First-principles data

| Crystal | System | Method | Cell volume per atom [Å³ per atom] | measured |
|---|---|---|---|---|
| rutile titanium dioxide | under uniaxial strain of -2.4% in the [001] direction | PET-OMat-S (machine-learned potential) | 10.6 | unstrained TiO2 (P42/mnm): volume = 10.38 Å³/atom (diffraction) |